Computed values

DD-PBE0 run on CsNaPb2Br6 (R3) finished: calculated largest eigenvalue gap in the neighborhood of the Fermi level = 3.911 eV, calculated energy gap between occupied and unoccupied states = 3.911 eV
HSE06 run on In6P5As (P-4m2) finished: calculated largest eigenvalue gap in the neighborhood of the Fermi level = 1.179 eV, calculated energy gap between occupied and unoccupied states = 1.179 eV
HSE06 run on CdCa2O3 (P-3m1), F-for-O substitution (FO) (next to 3 Ca and 3 Cd), 1 in 12 finished: calculated largest eigenvalue gap in the neighborhood of the Fermi level = 3.047 eV, calculated energy gap between occupied and unoccupied states = 0.000 eV
r²SCAN+D3(BJ) run on Ag3Rb2FrAs2 (R-3m), Si-for-As substitution (SiAs), 1 in 8 finished: calculated largest eigenvalue gap in the neighborhood of the Fermi level = 0.976 eV, calculated energy gap between occupied and unoccupied states = 0.000 eV
DD-r²SCANH run on CrNa2F4 (P21/c) finished: calculated largest eigenvalue gap in the neighborhood of the Fermi level = 6.668 eV, calculated energy gap between occupied and unoccupied states = 6.668 eV, largest atomic spin magnetic moment = 3.364 Bohr magnetons
HSE06 run on HfCaN2 (R-3m), Cd-for-Ca substitution (CdCa), 1 in 16 (remark: doubtful: two programs disagree under PBEsol) finished: calculated largest eigenvalue gap in the neighborhood of the Fermi level = 1.520 eV, calculated energy gap between occupied and unoccupied states = 1.520 eV
r²SCAN+rVV10+SOC run on SrP2 (P21/c) finished: calculated largest eigenvalue gap in the neighborhood of the Fermi level = 1.018 eV, calculated energy gap between occupied and unoccupied states = 1.018 eV; vs experiment: band gap = 1.3 eV (UV-vis spectroscopy)
PBE0 run on GaIn6Sb7 (P1) finished: calculated largest eigenvalue gap in the neighborhood of the Fermi level = 0.930 eV, calculated energy gap between occupied and unoccupied states = 0.930 eV
DD-r²SCANH run on Cd3HgSe4 (Pmc21), neutral Hg interstitial, 32-atom cell finished: calculated largest eigenvalue gap in the neighborhood of the Fermi level = 0.985 eV, calculated energy gap between occupied and unoccupied states = 0.985 eV
HSE06 run on WNiSrRaO6 (F-43m) (remark: not the ground state) finished: calculated largest eigenvalue gap in the neighborhood of the Fermi level = 4.215 eV, calculated energy gap between occupied and unoccupied states = 4.215 eV, largest atomic spin magnetic moment = 1.778 Bohr magnetons
DD-r²SCANH+SOC run on ordered Mg0.25Cd0.5Zn0.25O (C2/m), neutral O vacancy (VO) (next to 3 Cd, 1 Mg and 2 Zn), 32-atom cell finished: calculated largest eigenvalue gap in the neighborhood of the Fermi level = 2.368 eV, calculated energy gap between occupied and unoccupied states = 2.368 eV
HSE06 run on CaSrNI (R3m), Sc-for-Ca substitution (ScCa), 1 in 7 finished: calculated largest eigenvalue gap in the neighborhood of the Fermi level = 3.045 eV, calculated energy gap between occupied and unoccupied states = 0.000 eV
r2SCAN run on Al6N5P (P31m), Ge-for-P substitution (GeP), 1 in 6 finished: calculated largest eigenvalue gap in the neighborhood of the Fermi level = 2.443 eV, calculated energy gap between occupied and unoccupied states = 0.000 eV
HSE06 run on ZnSiO3 (R3m), N substituting for O (site 1 of 3), 16.7% N finished: calculated largest eigenvalue gap in the neighborhood of the Fermi level = 1.638 eV, calculated energy gap between occupied and unoccupied states = 1.638 eV, total spin moment m_s of the cell = 1 Bohr magnetons, largest atomic spin magnetic moment = 0.580 Bohr magnetons
HISS run on ZrI2Cl (Amm2), F substituting for Cl, 12.5% F (remark: doubtful) finished: calculated largest eigenvalue gap in the neighborhood of the Fermi level = 1.190 eV, calculated energy gap between occupied and unoccupied states = 1.190 eV
HSE06 run on CuBa2TeO6 (I4/mmm), Se-for-Te substitution (SeTe), 1 in 4 finished: calculated largest eigenvalue gap in the neighborhood of the Fermi level = 1.827 eV, calculated energy gap between occupied and unoccupied states = 1.827 eV, total spin moment m_s of the cell = 4 Bohr magnetons, largest atomic spin magnetic moment = 0.787 Bohr magnetons